Simulation summary

GW (G0W0@PBEsol) run on low quartz (SiO2) finished: computed band gap = 8.8 eV; vs measured: band gap 9.0 eV (quartz, approximate)
GGA-PBE run on Pt2Pd2GeSi3 (space group Pm, #6) finished: formation energy = -0.6 eV/atom
GGA-PBEsol run on ZrTaCN (space group P4/mmm, #123), -0.8% [001] uniaxial strain finished: volume = 11 Å³/atom
GGA-PBE run on Ti3VO8 (space group Cm, #8), -1% isotropic strain within the (001) plane finished: longest distance from Ti to its first shell of neighbours = 2.049 Å, strain normal to the (001) plane = 1.532 %
GGA-PBE run on ordered Cd0.5Zn0.5Cl2, sheet, biaxial in-plane strain ε = +2% finished: mean distance to the nearest neighbour = 2.540 Å, height between the outermost atoms = 2.767 Å, shortest distance from Cl to its first shell of neighbours = 2.495 Å, longest distance from Cl to its first shell of neighbours = 2.678 Å
PW91 run on sphalerite-type CdTe, +1.6% [001] uniaxial strain finished: volume = 36 Å³/atom; vs measured: unstrained CdTe (F-43m): volume 34.01 Å³/atom (diffraction)
GGA-PBE run on Ge2Bi2Te5 (space group Cm, #8), +2% isotropic strain within the (010) plane finished: energy relative to the unstrained cell = 3.708 meV/atom, mean in-plane stress, positive in tension = 0.904 GPa
revTPSS run on WNb3S7Se (space group P3m1, #156), -0.5% isotropic strain within the (0001) plane (remark: doubtful) finished: density of states within about 0.4 eV of the Fermi level = 0.525 states/eV per atom
PET-OMat-S (machine-learned potential) run on LiAu2H6 (space group P321, #150) (remark: without LO-TO splitting) finished: highest zone-center phonon frequency = 1279 cm-1
DFT-LDA run on tetragonal rutile SnO2 finished: lowest optical phonon at the zone centre (negative if imaginary) = 95.06 cm⁻¹
GGA-PBEsol run on α-WP2, shear strain of +1.5% between the [010] and [001] directions finished: computed band gap = 0.0 eV; vs measured: unstrained WP2 (Cmc21): band gap 0 eV (a metal, no gap)
GGA-PBEsol run on SnGeSi2O8 (space group Imm2, #44) finished: hole mass (harmonic mean over directions) = 1.314 m_e